Q: What does PBEsol give for Pb$_2$HfBa$_3$O$_9$ (P4/mmm) (at 3 GPa) (remark: doubtful)?
A: The near-Fermi-level density of states (DOS, window half-width ≈ 0.4 eV) is 0.042 states/eV per atom.

Q: What does rev-vdW-DF2 give for LiCoPO$_4$ (lithium cobalt phosphate) (R$\bar{3}$)?
A: The net magnetization is 0.43 Bohr magnetons per atom.
Measurements on LiCoPO4 (olivine, orthorhombic, Pnma) find a saturation moment per atom of 0.5143 μB (along b, pulsed-field magnetization).

Task: estimate the WC result for normal spinel ZFO (no spin) (remark: doubtful).
Answer: near-Fermi-level density of states (DOS, window half-width ≈ 0.4 eV) 1.162 states/eV per atom

Q: What does PBEsol give for HgCdTe$_2$ (P$\bar{4}$m2) (+2% biaxial strain in the (100) plane, other dimensions held)?
A: The average nearest-neighbor distance is 2.851 Å, the shortest Te nearest-neighbour distance is 2.847 Å and the longest Te–X distance (X = first-shell neighbor) is 2.863 Å.

Task: estimate the PBE result for BiScO3 (I4/mcm).
Answer: formation energy per atom -2.23 eV atom⁻¹

Task: estimate the rev-vdW-DF2 result for ReWS$_4$ (P$\bar{6}$m2) (at 1.5 GPa).
Answer: volume per atom 17.2 Å³ per atom

Task: estimate the SCAN result for GaY$_3$As$_4$ (P3m1) (at 8 GPa).
Answer: volume per atom 25.8 Å³ per atom

Task: estimate the PBE0 result for TaScSr$_2$O$_6$ (C2/c).
Answer: computed direct band gap 5.790 eV